Computed values

* ZrGeO<sub>4</sub> (zirconium germanate) in P-4m2, using the ZrTiO<sub>4</sub> cell parameters: PBEsol calculated smallest direct gap 0.825 eV
* TiC (titanium carbide) in Fm-3m, using the VC cell parameters: r2SCAN density of states at the Fermi level 0.124 states/eV per atom
* NaLiNb<sub>2</sub>O<sub>6</sub> in R32: PBEsol hole mass (harmonic mean over directions) 2.261 m_e
* InGa2Bi3 in P3m1, +1.5% biaxial strain in the (10-10) plane: PET-OMAD-S (machine-learned potential) energy relative to the unstrained cell 2.765 meV/atom, mean in-plane stress, positive in tension 0.901 GPa
* Zr2CN in R-3m, -2.25% uniaxial strain along [11-20]: LDA density of states within about 0.2 eV of the Fermi level 0.253 states/eV per atom, mean Fermi velocity 8.223 10⁵ m/s
* MnTe (manganese telluride) in P6<sub>3</sub>/mmc, under biaxial strain of -1.5% in the (0001) plane, other dimensions fixed: PBEsol mean Fermi velocity 3.038 10⁵ m/s, largest spin moment on one atom 3.461 μB, energy relative to the unstrained cell 3.629 meV/atom, mean in-plane stress, positive in tension -1.344 GPa; vs experiment: MnTe (P63/mmc): ordered moment = 4.62 μB (for Mn, at 2 K, by neutron diffraction, on a single crystal)
* BiSbV<sub>2</sub>O<sub>8</sub> in Imm2: r2SCAN magnetic moment 0.00 μB per atom
* Dy<sub>3</sub>NiGe<sub>2</sub> in Pnma: PBE volume 22.3 Å³ per atom
* cubic GeTe in Fm-3m: PBEsol formation energy -0.13 eV per atom; vs experiment: GeTe (R3m): formation enthalpy = -33.4 kJ/mol (298 K)
* ZrO<sub>2</sub> (zirconium dioxide) in C2/m, using the TiO<sub>2</sub> cell parameters: PBEsol0 calculated smallest direct gap 6.200 eV; vs experiment: unstrained ZrO2 (monoclinic, P21/c): smallest direct gap = 5.3 eV (electron energy loss spectroscopy)
* Ag<sub>2</sub>In in P6<sub>3</sub>/mmc: LDA (remark: doubtful: it includes the strain energy of another functional's geometry) formation energy -0.01 eV per atom
* Ge4Sn in I-4m2: GFN1-xTB (tight binding) shear modulus (Hill average) 28.21 GPa, Young's modulus (Hill average) 74.29 GPa, elastic constant C11 105.6 GPa, elastic constant C12 43.86 GPa, elastic constant C13 53.21 GPa, elastic constant C33 96.50 GPa
* Ti2WNiSi4 in Pm, +2.4% biaxial strain in the (001) plane: PBEsol volume 13.9 Å³ per atom
* NbMoSe<sub>3</sub>Te in P3m1, +1.6% (0001) biaxial strain: r2SCAN density of states within about 0.2 eV of the Fermi level 0.535 states/eV per atom
* NbMoN<sub>2</sub> in P-6m2: PBE density of states within about 0.2 eV of the Fermi level 0.480 states/eV per atom, mean Fermi velocity 3.754 10⁵ m/s
* CoPt<sub>2</sub>Ni in Pmmm, +3% (100) biaxial strain: PBEsol longest distance from Ni to its first shell of neighbours 2.748 Å, strain normal to the (100) plane -1.725 %
* ScHf<sub>4</sub>N<sub>5</sub> in I4/m, ε = -3% along [110], all other strain components zero: SevenNet-l3i5 (machine-learned potential) energy relative to the unstrained cell 14.70 meV/atom, uniaxial stress, positive in tension -13.93 GPa
* CsPbCl<sub>2</sub>Br in P4/mmm, uniaxially strained by -2% along [100]: revPBE electron effective mass 0.22 electron masses
* Ba<sub>2</sub>SnTiO<sub>6</sub> in P4/mmm, uniaxially strained by +1% along [100]: GW (G₀W₀@PBE) calculated band gap 3.40 eV
* NaLaTi2O6 in P4/mmm, +2.4% uniaxial strain along [010]: PBEsol lattice constant a 3.894 Å, lattice constant c 7.747 Å, density 5.002 g/cm³, mean distance to the nearest neighbour 2.052 Å, shortest distance from La to its first shell of neighbours 2.620 Å, longest distance from La to its first shell of neighbours 2.793 Å
* FeCoNi in P3m1: MEAM (force field) (remark: without LO-TO splitting) highest zone-center phonon 279 cm⁻¹
* ZnSnBr<sub>6</sub>, 2D form, in-plane strain: +1%, biaxial: HSE06 electron affinity 4.79 eV
* Mg<sub>2</sub>GeO<sub>4</sub> (magnesium orthogermanate) in P-3m1, -0.5% (0001) biaxial strain: MACE-MPA-0 (machine-learned potential) volume 11.3 Å³ per atom; vs experiment: unstrained Mg2GeO4 (Fd-3m): volume = 10.01 Å³/atom (diffraction)
* Co in Fm-3m: LDA (remark: doubtful) spin polarisation near the Fermi level -49.83 %
* TiMo<sub>3</sub> in R-3m: r2SCAN calculated band gap 0.00 eV
* VSe in Cmcm, +1% biaxial strain in the (001) plane: PBEsol magnetic moment 0.00 μB per atom
* Fe<sub>3</sub>Pt<sub>2</sub>Pd<sub>3</sub>Mn<sub>4</sub> in P2/m: PBEsol (remark: not the ground state) calculated band gap 0.00 eV
* HoNiGa in Pnma: PBE lattice constant a 6.810 Å, lattice constant b 4.270 Å, lattice constant c 7.328 Å; vs experiment: a = 6.811, b = 4.275, c = 7.318 Å (diffraction, on the paper's own axes)
* Ba2ZrSnO6 in Fm-3m, +1.5% uniaxial strain along [111], other dimensions held: PBE mean distance to the nearest neighbour 2.282 Å, shortest distance from Ba to its first shell of neighbours 2.972 Å, longest distance from Ba to its first shell of neighbours 3.005 Å
* 2H-gallium phosphide: RPBE+D3 formation energy -0.43 eV per atom; vs experiment: GaP (zincblende, F-43m): formation enthalpy = -102.5 kJ/mol (300 K)
* W2MoN3 in P-6m2: PBEsol (remark: without LO-TO splitting) highest zone-center phonon 501 cm⁻¹
* wurtzite GaAs in P63mc: HSE06 calculated band gap 1.28 eV; vs experiment: GaAs (zincblende, F-43m): band gap = 1.4 eV